DFT results

PBEsol0 run on ScSeF (C2/m), biaxial ε_∥ = +1.5%, (001) plane finished: computed minimum direct band gap = 3.371 eV
HISS+SOC run on BeAuVO₄ (I4̄) finished: computed minimum direct band gap = 2.703 eV
mBJ run on RbInSe (Cmcm) finished: computed minimum direct band gap = 0.621 eV
r2SCAN meta-GGA run on ZnTiO3 (Cmc21) finished: computed minimum direct band gap = 2.871 eV; vs measured: ZnTiO3 (R-3): band gap 3.1 eV
DFT (PBEsol) run on chalcopyrite magnesium silicon phosphide (I4̄2d) finished: computed minimum direct band gap = 1.147 eV; vs measured: band gap 2.34 eV (chalcopyrite, UV-vis-NIR transmittance)
HSE06 hybrid DFT run on Cs₂GeCl₄Br₂ (I4/mmm) finished: computed minimum direct band gap = 2.988 eV
GW (G₀W₀@r²SCAN) run on ordered BeZn₂S₂.₅Se₀.₅ (P3m1) finished: computed minimum direct band gap = 3.415 eV
HSE06+D3(BJ) run on ZrSn₂Se₆ (C2/m) (remark: doubtful) finished: computed minimum direct band gap = 0.867 eV